DFT results

ZrTaB4 (P6/mmm, #191), 1 + 1 superlattice by WC => DOS within ~0.4 eV of EF 0.233 states/eV per atom
Hf2SnSSe5 (Cm, #8), +2% uniaxial strain along [010] by r2SCAN+D3(BJ) => a-axis length 6.505 Å, lattice constant b 11.48 Å, c lattice constant 6.205 Å, calculated density 6.469 g/cm³, average nearest-neighbor distance ⟨dNN⟩ 2.626 Å, distance from hafnium to the closest atom in its first coordination shell 2.531 Å
Ba3Zr2PbO9 (P-3m1) by PBEsol => lowest optical-branch frequency at the BZ center (negative for an imaginary mode) 30.26 cm^-1, ε∞ (isotropic average) 5.090, orientationally averaged refractive index in the long-wavelength limit 2.256, birefringence Δn (ne − no) -0.003
BaSnSSe (Pmm2, #25) by r²SCAN => theoretical smallest direct gap 0.543 eV
Ta8AlGaGe2 (P422, #89), -2.4% biaxial strain in the (001) plane by TASK => DOS within ~0.4 eV of EF 0.476 states/eV per atom
MgLi2SiSe4 (I-42m) by r²SCAN => me* 0.27 m0
LaNi2P2 (I4/mmm, #139), +2% biaxial strain in the (001) plane by r²SCAN => room-temperature resistivity 41 μΩ cm [experiment: unstrained LaNi2P2 (I4/mmm): resistivity 152 μΩ cm (polycrystal, 300 K, four-probe ac)]
In2Ga2S3Te (P3m1, #156) by rVV10 => E_f -0.5 eV atom⁻¹
chalcopyrite AgAlSe2 (I-42d) by r²SCAN => ω_max(Γ) of the simulation cell 360.2 cm^-1
Rh2Al2Sn (P-3m1, #164) by MS-PBEl => DOS within ~0.2 eV of EF 0.423 states/eV per atom
MgSnN2 (I-42d) by PET-OMAD-S (machine-learned potential) => E_f -0.4 eV atom⁻¹
NbPtAl2 (P4/mmm, #123) by SCAN (remark: doubtful: it relaxed to a cell whose proportions differ from the given one's by over 8%) => DOS within ~0.2 eV of EF 0.410 states/eV per atom, mean Fermi velocity ⟨vF⟩ 5.618 10⁵ m/s
Pt3Cu (P4/mmm) by WC+SOC => theoretical bandgap energy 0.0 eV
silver aluminum sulfide (AgAlS2) (P3m1, #156), +1% biaxial strain in the (10-10) plane by HSE06 => V/N 19 Å^3/atom [experiment: unstrained AgAlS2 (P3m1): volume 18.14 Å³/atom (diffraction)]
NbPtZn (P-6m2, #187) by PET-MAD-S 1.6 (machine-learned potential) => B0 187 GPa
Gd2MnCo2 (Immm, #71) by PBEsol (remark: not the ground state) => polycrystalline longitudinal elastic wave velocity vl 3.686 km s⁻¹, polycrystalline shear wave velocity 1.637 km s⁻¹, Debye temperature from elastic wave velocities 213.4 K
Ga2Al2PBi3 (Amm2, #38) by r2SCAN+D4 => E_f -0.1 eV atom⁻¹
β-gallium nitride by r²SCAN (remark: without LO-TO splitting) => maximum zone-center phonon frequency (no LO-TO splitting) 546 cm^-1 [experiment: highest zone-centre phonon 552 cm⁻¹]
V10CoNi (C2/m, #12) by MACE-MPA-0 (machine-learned potential) => V/N 13 Å^3/atom
Ga3AlAs3Sb (R3m) by PBEsol => elastic stiffness c44 33.33 GPa, Poisson's ratio from the Hill-averaged bulk and shear moduli 0.255, Vickers hardness (empirical model) 5.662 GPa, polycrystalline longitudinal elastic wave velocity vl 4.773 km s⁻¹, polycrystalline shear wave velocity 2.737 km s⁻¹, Debye temperature from elastic wave velocities 313.1 K
cadmium selenide (CdSe) (R3m, #160), -1% uniaxial strain along [1-100] by optB88-vdW => theoretical bandgap energy 0.5 eV [experiment: unstrained CdSe (hexagonal, P63mc): band gap 1.7 eV]
RbNiPF6 (P3, #143) by PBEsol => E_f -2.1 eV atom⁻¹
Rh3P3I5F (P31m, #157) by r2SCAN+D3(BJ) (remark: doubtful: the gap is so narrow that the bands may be inverted) => direction-averaged hole mass mh (harmonic mean) 0.483 m0
AgIn5 (P4/mmm) by PBEsol => V/N 24 Å^3/atom